crystal	symmetry	case	functional	remark	result	experimental value
Cd$_3$Re(H$_2$PO$_3$)$_8$·4H$_2$O	No. 1	-	r2SCAN	-	density 3.15 g/cm³; energy above competing phases 98 meV/atom; cohesive energy 4.07 eV/atom	-
Ca$_3$VN$_3$	No. 63	(001) surface plane	r2SCAN	-	surface energy 0.95 J/m2	-
LaSnSe$_3$	No. 14	-	r2SCAN+rVV10	-	volume 28.5 Å³/atom	-
Mg$_3$ZnTe$_4$	No. 1	-	r2SCAN+rVV10	-	volume 32.0 Å³/atom	-
wurtzite GaN	P63mc	-	r2SCAN+rVV10	-	density 6.15 g/cm³; energy above competing phases -690 meV/atom; cohesive energy 4.63 eV/atom	density 6.1 g/cm³ (wurtzite, 300 K), cohesive energy 203 kcal/mol (heat of atomisation at 298 K)
SmBiS$_3$	No. 62	-	the study of doping limits (r2SCAN+rVV10, against HSE06's band edges)	-	p-type doping limit above the valence-band top 0.29 eV; n-type doping limit below the conduction-band bottom 0.42 eV	-
Ga$_5$As$_3$Te$_3$	No. 25	-	HSE06	-	magnetic moment 0.00 μB/atom	-
Mn5Os3	Cmmm	-	r2SCAN	-	formation energy -0.08 eV/atom	-
Ra$_2$IrO$_5$	No. 62	-	HSE06	-	calculated least direct gap 1.99 eV	-
CeIrZn$_2$	No. 63	(131) surface plane	r2SCAN	-	work function 3.35 eV	-
HgZn$_3$O$_4$	No. 31	He$_{i}$	r2SCAN	-	binding energy of one added He atom -1.00 eV; volume that one added He atom takes up 2.7 Å³; change of the cell's net moment with one He atom added 0.00 μB	-
1T-TaTe2	P-3m1	-	r2SCAN+D4	-	volume 27.8 Å³/atom	TaTe2 (C2/m): volume 26.32 Å³/atom (diffraction)
DyCoB	No. 129	-	r2SCAN+rVV10	4f moments left out	magnetic moment 0.00 μB/atom	-
Sc$_2$GeO$_5$	No. 15	(100) surface plane	r2SCAN	-	surface energy 1.10 J/m2	-
SrLa$_2$Se$_4$	No. 122	-	r2SCAN+rVV10	-	density 5.97 g/cm³; energy above competing phases -17 meV/atom; cohesive energy 5.41 eV/atom	-
Er$_2$CoGe$_6$	No. 38	-	r2SCAN+rVV10	-	density 8.28 g/cm³; energy above competing phases 34 meV/atom; states at Fermi level 0.41 per eV per atom	-
Ta$_{11}$NbN$_{12}$	No. 155	-	r2SCAN	-	formation energy -1.34 eV/atom	-
Ta$_2$PtBe$_2$	No. 127	(100) surface plane	r2SCAN	-	work function 3.97 eV	-
La$_3$Pt$_4$Al$_7$	No. 12	(20$\bar{1}$) surface plane	r2SCAN+rVV10	-	work function 3.87 eV	-
thortveitite-type In$_2$Ge$_2$O$_7$	No. 12	-	HSE06	-	calculated least direct gap 3.86 eV	band gap 4.43 eV
BiIn$_4$Te$_3$	No. 139	S$_{i}$	r2SCAN+rVV10	-	volume that one added S atom takes up 40.0 Å³; change of the cell's net moment with one S atom added 0.00 μB	-
Zn$_2$TeS	No. 122	-	r2SCAN	-	binding energy of a hydrogen-like donor 21.3 meV; orbital radius of a hydrogen-like donor 33.9 Å; static permittivity that screens a point charge 10.0	-
Ra$_2$WO$_5$	No. 62	-	r2SCAN+rVV10	-	density 9.27 g/cm³; energy above competing phases -32 meV/atom; cohesive energy 6.18 eV/atom	-
ScZnGa$_2$	No. 123	(111) surface plane	LDA	-	work function 4.34 eV	-
Ti$_3$SnO$_8$	No. 3	start: r²SCAN	G0W0@r2SCAN	-	least direct gap by G0W0 from r2SCAN 4.42 eV; excess of the least direct gap over the band gap by G0W0 from r2SCAN 0.20 eV	-
Rb2PtAs2	Cmcm	-	r2SCAN+rVV10, with faces that a learned potential relaxed and DFT didn't	-	formation energy of a 5 nm particle, from slabs that a learned potential relaxed and DFT didn't -0.500 eV per atom	-
LaMgSi2	I41/amd	(118) surface	r2SCAN	-	surface energy 1.04 J/m2	-
Hf$_3$Tc$_2$Pt	No. 123	-	r2SCAN	-	volume 17.5 Å³/atom	-
BiSbTe3	P2/m	-	r2SCAN+rVV10	-	shear modulus 19 GPa; Young's modulus 47 GPa	-
Ge$_5$Te$_6$	No. 166	-	r2SCAN	-	density 6.13 g/cm³; energy above competing phases 43 meV/atom; cohesive energy 3.02 eV/atom; states at Fermi level 0.53 per eV per atom	-
Hg$_3$Cd$_8$SnS$_{12}$	No. 1	-	HSEsol	-	formation energy -0.56 eV/atom	-
LiI	No. 186	gap: G0W0	the Bethe-Salpeter equation (on r2SCAN's bands, from G0W0's gap)	-	calculated photon energy of the first bright exciton (counted from G0W0's gap) 6.12 eV	-